Calculated properties

Calculations on chalcopyrite cadmium tin arsenide (ε_biax = -0.5% in the (100) plane) with r2SCAN yield a unit-cell parameter c of 11.97 Å, a ρ of 5.599 g/cm^3, an average nearest-neighbor distance of 2.630 Å, a smallest first-neighbour distance of arsenic of 2.621 Å, a longest As–neighbour distance in the first coordination sphere of 2.654 Å and a lattice strain Δd/d0 of the (100) planes of 0.561 %. Measurements on unstrained CdSnAs2 (chalcopyrite, I-42d) find a = 6.089, c = 11.925 Å (298 K) and a density of 5.72 g/cm³. Calculations on chalcopyrite copper gallium diselenide (uniaxially strained by +1.6% along [100]) with HSE06 yield a unit-cell parameter c of 11.04 Å, a ρ of 5.429 g/cm^3, an average nearest-neighbor distance of 2.434 Å, a smallest first-neighbour distance of selenium of 2.430 Å, a longest Se–neighbour distance in the first coordination sphere of 2.443 Å and a mean lateral strain ε_lat of -0.559 %. Experiment gives unstrained CuGaSe2 (chalcopyrite, I-42d) a = 5.614, c = 11.03 Å (298 K) and a density of 5.56 g/cm³. With PBEsol, we obtain for Cu₂Sr (P6/mmm, No. 191) (remark: doubtful) a unit-cell parameter c of 4.140 Å. With r2SCAN, we obtain for IrFe₄ (I4/m, No. 87) (uniaxially strained by +1% along [110]) a unit-cell parameter c of 2.897 Å, a ρ of 11.05 g/cm^3, an average nearest-neighbor distance of 2.512 Å, a smallest first-neighbour distance of iron of 2.500 Å, a longest Fe–neighbour distance in the first coordination sphere of 3.010 Å and a mean lateral strain ε_lat of -0.342 %. With r2SCAN, we obtain for BiTaNa₂O₆ (R3, No. 146) (ε_biax = +1.6% in the (101̄0) plane) a unit-cell parameter c of 14.04 Å, a ρ of 6.984 g/cm^3, an average nearest-neighbor distance of 2.065 Å, a smallest first-neighbour distance of sodium of 2.338 Å, a longest Na–neighbour distance in the first coordination sphere of 2.376 Å and a lattice strain Δd/d0 of the (101̄0) planes of -1.075 %. Calculations on MgCs₂H₄ (I4/mmm, No. 139) (ε_biax = -2.4% in the (100) plane) with r2SCAN yield a unit-cell parameter c of 14.49 Å, a ρ of 3.696 g/cm^3, an average nearest-neighbor distance of 2.292 Å, a smallest first-neighbour distance of magnesium of 1.922 Å, a longest Mg–neighbour distance in the first coordination sphere of 2.177 Å and a lattice strain Δd/d0 of the (100) planes of 1.441 %. In experiments on unstrained MgCs2H4 (I4/mmm), a = 4.326, c = 14.76 Å (X-ray and neutron powder diffraction at ambient conditions). Calculations on wurtzite zinc telluride (P6₃mc, No. 186) (ε_biax = +1.2% in the (101̄0) plane) with r2SCAN yield a unit-cell parameter c of 7.186 Å, a ρ of 5.519 g/cm^3, an average nearest-neighbor distance of 2.651 Å, a smallest first-neighbour distance of zinc of 2.651 Å, a longest Zn–neighbour distance in the first coordination sphere of 2.674 Å and a lattice strain Δd/d0 of the (101̄0) planes of -0.841 %. Measurements on unstrained ZnTe (F-43m) find a density of 5.7 g/cm³ (300 K). Measurements on unstrained ZnTe (P63mc) find a = 4.27, c = 6.99 Å (diffraction). Calculations on SnMgO₂ (I4mm, No. 107) (ε_biax = +0.5% in the (100) plane) with HSE06+D3 yield a unit-cell parameter c of 9.281 Å, a ρ of 4.344 g/cm^3, an average nearest-neighbor distance of 2.046 Å, a smallest first-neighbour distance of oxygen of 2.009 Å and a longest O–neighbour distance in the first coordination sphere of 2.152 Å.